Computed values

Formula & Space group & System & lab value & Theory & Remark & Electron affinity at the semilocal level [eV] & Ionization potential (semilocal DFT) [eV] \\
\hline
indium gallium zinc oxide & No. 160 & (11$\bar{2}$0)-oriented surface & - & r²SCAN+rVV10 & - & 4.36 & 6.11 \\
K$_{2}$(BF$_{4}$)F$_{2}$ & No. 8 & (010)-oriented surface & - & r²SCAN+rVV10 & - & 5.83 & 8.49 \\
Li$_{2}$C$_{2}$H$_{2}$N$_{10}$·3H$_{2}$O & No. 2 & (100)-oriented surface & - & r²SCAN+rVV10 & - & 1.42 & 5.57 \\
zincblende beryllium sulfide & - & (110)-oriented surface & - & r²SCAN+rVV10 & - & 3.18 & 6.71 \\
Al$_{2}$Ge$_{2}$O$_{7}$ & No. 15 & (11$\bar{1}$)-oriented surface & - & r²SCAN+rVV10 & - & 4.04 & 8.49 \\
tetragonal strontium stannate & - & (001)-oriented surface & SrSnO3 (Pnma): ionisation energy 7.923 eV (film, 11 nm, in situ UPS) & r²SCAN+rVV10 & from the mean of two faces 1.5 eV apart; about 1.7 eV more on a face of like energy; the crystal distorts in a learned potential & 2.62 & 5.26 \\
ordered AlSb$_{0.5}$As$_{0.5}$ & No. 115 & (100)-oriented surface & - & r²SCAN+rVV10 & - & 4.15 & 5.18 \\
β-lead tellurite & - & (100)-oriented surface & - & r²SCAN+rVV10 & - & 2.75 & 5.82 \\
lanthanum calcium oxyborate & No. 8 & (010)-oriented surface & - & r2SCAN meta-GGA & a learned potential puts a cut that couldn't be used 0.30 J/m² lower & 0.76 & 5.72 \\
cubic lead titanate & - & (100)-oriented surface & PbTiO3 (P4mm): ionisation energy 6.9 eV (valence band maximum relative to vacuum) & r²SCAN+rVV10 & the crystal distorts in a learned potential & 3.59 & 5.49 \\
wurtzite-derived zinc silicon nitride & - & (100)-oriented surface & - & r²SCAN+rVV10 & - & 2.58 & 6.47 \\
lanthanum yttrium scandium oxide LaY$_{3}$Sc$_{4}$O$_{12}$ & No. 6 & (12$\bar{1}$)-oriented surface & - & r2SCAN meta-GGA & - & 1.69 & 6.57 \\
PrSbO$_{4}$ & No. 14 & (100)-oriented surface & - & r²SCAN+rVV10 & about 1.2 eV more on a face of like energy; 4f levels left out & 3.08 & 6.15 \\
YAsTe & No. 62 & (101)-oriented surface & - & r²SCAN+rVV10 & - & 3.88 & 4.23 \\
beta-gallium(III) selenide & - & (010)-oriented surface & - & r²SCAN+rVV10 & - & 3.98 & 5.61 \\
Li$_{2}$SnSiS$_{4}$ & No. 121 & (110)-oriented surface & - & r²SCAN+rVV10 & a learned potential puts a cut that couldn't be used 0.06 J/m² lower; the crystal distorts in a learned potential & 3.28 & 5.43 \\
Na$_{2}$SnTeO$_{6}$ & No. 14 & (001)-oriented surface & - & r2SCAN meta-GGA & about 0.4 eV more on a face of like energy & 4.07 & 6.17 \\
strontium tin oxide Sr$_{3}$SnO$_{5}$ & No. 140 & (100)-oriented surface & - & r²SCAN+rVV10 & a learned potential puts a cut that couldn't be used 0.15 J/m² lower; the crystal distorts in a learned potential & 0.22 & 1.89 \\
Ho2HgO4 & C2/m & (001) surface & - & r2SCAN meta-GGA & 4f levels left out & 3.90 & 6.62 \\
strontium arsenate & No. 166 & (0001)-oriented surface & - & r2SCAN meta-GGA & - & -0.17 & 4.89 \\
Ga$_{2}$AlAsTe$_{3}$ & No. 8 & (001)-oriented surface & - & r²SCAN+rVV10 & from the mean of two faces 0.5 eV apart & 4.38 & 4.85 \\
lanthanum bismuth titanium oxide LaBi$_{3}$Ti$_{3}$O$_{12}$ & No. 7 & (311)-oriented surface & - & r²SCAN+rVV10 & from the mean of two faces 0.5 eV apart; a learned potential puts a cut that couldn't be used 0.12 J/m² lower & 4.00 & 6.83 \\
chalcopyrite zinc silicon arsenide & No. 122 & (110)-oriented surface & - & r²SCAN+rVV10 & - & 3.84 & 5.20 \\
chalcopyrite CuBS$_{2}$ & - & (110)-oriented surface & - & r²SCAN+rVV10 & - & 3.43 & 5.33 \\